DFT results

When HfSnSe<sub>4</sub> (space group P2/m, No. 10) is calculated with r2SCAN+rVV10, the ε<sub>2</sub>^inter(3 eV) is 5.7 and the ε<sub>2</sub>^inter(5 eV) is 10.
We ran r2SCAN+rVV10 on C<sub>9</sub>H<sub>12</sub>N<sub>4</sub>O<sub>3</sub> (space group P-1, No. 2) and found that its ΔH<sub>f</sub> is -0.3 eV atom⁻¹.
When NaCe<sub>2</sub>Ag<sub>3</sub>S<sub>6</sub> (space group C2/m, No. 12) is calculated with DFT (r2SCAN), the Ag 4d PDOS per atom integrated over occupied states is 9.8, the Ag 4d-band center vs. VBM (occupied states) is -3.07 eV, the Ce 5d PDOS per atom integrated over occupied states is 2.1, the Ce 4f PDOS per atom integrated over occupied states is 1.1, the Ce 4f-band center vs. VBM (occupied states) is -1.03 eV and the S 3p PDOS per atom integrated over occupied states is 4.7.
When OsLa6SrI12 (space group R-3) is calculated with r2SCAN+rVV10, the V/N is 42 Å^3/atom. Experiment gives it a volume of 42.43 Å³/atom (diffraction).
When W<sub>5</sub>Mo<sub>4</sub> (space group C2/m, No. 12) is calculated with DFT (r2SCAN), the average Bader charge of W is -0.07 e and the average Bader charge of Mo is 0.09 e.
We ran DFT (r2SCAN) on Ni<sub>5</sub>Pt<sub>6</sub>As (space group Immm, No. 71) and found that its ΔH<sub>f</sub> is -0.1 eV atom⁻¹.
When Co<sub>2</sub>SbBr<sub>8</sub> (space group C2/m, No. 12) is calculated with r2SCAN+U+rVV10, the V/N is 31 Å^3/atom.
We ran r2SCAN+rVV10 on C<sub>11</sub>H<sub>14</sub>ClN<sub>3</sub>O (space group P2<sub>1</sub>, No. 4) and found that its ΔH<sub>f</sub> is -0.2 eV atom⁻¹.
When Mg2IrAu (space group I4/mmm) is calculated with DFT (r2SCAN), the single-crystal elastic constant C11 is 203 GPa, the single-crystal elastic constant C12 is 80.9 GPa, the single-crystal elastic constant C13 is 110 GPa, the single-crystal elastic constant C33 is 150 GPa, the single-crystal elastic constant C44 is 85.2 GPa and the single-crystal elastic constant C66 is 73.3 GPa.
When LiZrPt (space group Cmcm, No. 63) is calculated with DFT (r2SCAN), the V/N is 17 Å^3/atom.
When AuF<sub>2</sub> (space group I4/mcm, No. 140) is calculated with DFT (r2SCAN), the valence-band separation E<sub>v1</sub> − E<sub>v2</sub> is 0.00 eV.
We ran DFT (r2SCAN) on EuAg<sub>4</sub>In<sub>8</sub> (space group I4/mmm, No. 139) and found that its relative change in magnetic moment per unit volumetric strain, (dM/M)/(dV/V) is 0.00 and its modulus of hydrostatic compression is 59.9 GPa.
When Ti<sub>2</sub>ON<sub>2</sub> (space group P1, No. 1) is calculated with DFT (r2SCAN), the ΔH<sub>f</sub> is -2.1 eV atom⁻¹.
We ran DFT (r2SCAN) on NbRuAu (space group Cmcm) and found that its ΔH<sub>f</sub> is -0.2 eV atom⁻¹.
We ran r2SCAN+U on BaMnNpO<sub>5</sub> (space group C2/c, No. 15) and found that its effective mass of holes at 11° to the bc-plane normal is 1.4 m₀, its b-axis hole mass m<sub>h</sub>,b is 3.3 m₀ and its hole eff. mass (11° from c) is 7.7 m₀.
When La2Pd3PtSb4 (space group P-4m2) is calculated with DFT (r2SCAN), the ΔH<sub>f</sub> is -1.0 eV atom⁻¹.